Simulation summary

CaF2 (Fm-3m) by GW (G₀W₀@PBE) => calculated minimum direct energy gap 11.02 eV [lab value: smallest direct gap = 12.1 eV (far-UV reflectance)]
ZrSrN₂ (R3̄m, No. 166) by HSE06@PBE => calculated minimum direct energy gap 1.854 eV
brannerite-type zinc metavanadate (C2/m, No. 12), at p = 6 GPa by HSE06 => calculated minimum direct energy gap 3.519 eV [lab value: ZnV2O6 (C2/m) at ambient pressure: smallest direct gap = 2.6 eV (powder, diffuse reflectance)]
GaCu₂ScO₄ (P3̄m1, No. 164), at p = 12 GPa by PBEsol => calculated minimum direct energy gap 1.934 eV
In2GaAlO6 (R3), at 6 GPa by RPBE => calculated minimum direct energy gap 2.687 eV
TiSi4C5 (R3m), at 4 GPa by r2SCANh => calculated minimum direct energy gap 2.384 eV
NiAs-type barium monoxide, -0.5% (0001) biaxial strain by GW (G₀W₀@PBEsol) => calculated minimum direct energy gap 3.758 eV [lab value: unstrained BaO (NaCl type, Fm-3m): smallest direct gap = 3.98 eV (single crystal, 2 K, direct gap at X point)]
ZnSn₃O₄, free-standing 2D crystal by HSE06@PBE => calculated minimum direct energy gap 3.521 eV
NbAlPb₂O₆ (P4/mmm, No. 123), +2% (001) biaxial strain by PBE => calculated minimum direct energy gap 0.821 eV
AuCa₂As (Fm3̄m, No. 225), -3% (110) biaxial strain by HSE06 => calculated minimum direct energy gap 0.353 eV
Ge₂OS (P4̄m2, No. 115) by rev-vdW-DF2 => calculated minimum direct energy gap 0.310 eV
cubic BTO, ε_[110] = -1.6%, uniaxial by GW (G₀W₀@PBE) => calculated minimum direct energy gap 3.078 eV [lab value: unstrained BaTiO3 (Pm-3m): band gap = 3.41 eV (thermal gap from high-temperature equilibrium conductivity (above 600 C), conductivity minimum vs PO2)]
ZrHfSnSrO₆ (R3m, No. 160) by r2SCAN0 => calculated minimum direct energy gap 5.667 eV
CdSn5O6 (P4mm) by vdW-DF-C09 => calculated minimum direct energy gap 0.899 eV
alpha-tin(II) pyrophosphate, ε_biax = +3% in the (001) plane, all other strains zero by PBE0@PBE => calculated minimum direct energy gap 5.318 eV
BST50 (P4/mmm, No. 123), ε_[001] = -1%, uniaxial by PBE => calculated minimum direct energy gap 2.017 eV [lab value: BaSrTi2O6 (alloy, Pm-3m): smallest direct gap = 3.96 eV (film, optical transmittance)]